Computed values

[r2SCAN meta-GGA] ordered LiGa₁.₅Al₀.₅AsTe₂ in Cm: volume = 27.2 Å³/atom
[r2SCAN+rVV10] BiSbTe₃ in P2₁/m: volume = 34.0 Å³/atom
[r2SCAN meta-GGA] La₆MgCo₂ in Immm: volume = 29.4 Å³/atom
[r2SCAN meta-GGA] CaNbN₂ in R-3m: volume = 12.1 Å³/atom
[r2SCAN meta-GGA] ordered K₂MgZr₀.₅Ti₀.₅Si₂ in P-42m: volume = 27.6 Å³/atom
[r2SCAN meta-GGA] NiVTeBr₂ in P-3m1: volume = 25.4 Å³/atom
[r2SCAN meta-GGA] Cd₂In₄Bi in P-1: volume = 27.0 Å³/atom
[HSE06+D3] r-boron monosulfide: volume = 13.1 Å³/atom
[r2SCAN meta-GGA] yttrium oxybromide (YOBr) in P4/nmm: volume = 21.1 Å³/atom
[r2SCAN meta-GGA] Ca₂LaInTe₄ in Cmmm: volume = 35.0 Å³/atom
[vdW-DF-cx] Zr₂Te₃ in P6₃/mmc: volume = 26.5 Å³/atom
[r2SCANh] CdTiO3 in Pnma: volume = 10.9 Å³/atom [measured: CdTiO3 (Pna21): volume = 11.03 Å³/atom (diffraction)]
[r2SCAN meta-GGA] Sc₃BiAs₂ in P-3m1: volume = 22.5 Å³/atom
[r2SCAN meta-GGA] Cs₂ZnTiO₄ in P2₁: volume = 19.0 Å³/atom
[r2SCAN meta-GGA] Co₅Be₃GeSi in P4/nmm: volume = 9.5 Å³/atom
[r2SCAN meta-GGA] Nd₂PdPtO₅ in P4₂/m: volume = 13.6 Å³/atom
[r2SCAN meta-GGA] LaCoS in F-43m: volume = 19.0 Å³/atom
[r2SCAN meta-GGA] Ca₂Re₈BeB₇ in Cm: volume = 12.9 Å³/atom
[r2SCAN meta-GGA] Cu2ZnSiTe2S2 in C2: volume = 21.9 Å³/atom
[r2SCAN+rVV10] MgGa₂SiAs₄ in I2₁2₁2₁: volume = 22.8 Å³/atom
[HSE06 hybrid DFT] Cs2PbSi in P-42c: volume = 46.1 Å³/atom
[r2SCAN+U] Mg₈Ni₅O₁₄ in P-1: volume = 9.4 Å³/atom
[r2SCAN+rVV10] LiBaN in P42/mmc: volume = 20.4 Å³/atom
[r2SCAN meta-GGA] V₃N in C222₁: volume = 11.3 Å³/atom
[r2SCAN+rVV10] NaAlSn₅ in Cmc2₁: volume = 30.6 Å³/atom
[r2SCAN meta-GGA] ScRh₄Zn₃ in R-3m: volume = 14.0 Å³/atom
[HSE06 hybrid DFT] silicon pyrophosphate (SiP₂O₇) in P6₃/m: volume = 11.7 Å³/atom [measured: SiP2O7 (P21/c): volume = 10.88 Å³/atom (diffraction)]
[r2SCAN meta-GGA] ordered Mg₀.₅Cd₀.₅Ag₃ in Fm-3m: volume = 17.7 Å³/atom
[r2SCAN meta-GGA] Ca₇Ti₃Ta₅N₁₅ in P2/m: volume = 11.7 Å³/atom
[r2SCAN meta-GGA] NbGaSi in Cmcm: volume = 15.4 Å³/atom
[optB86b-vdW] Ba₈CuZnGa₂N₈ in P-1: volume = 22.0 Å³/atom
[r2SCAN+rVV10] Zn(NO3)2 in R-3: volume = 10.7 Å³/atom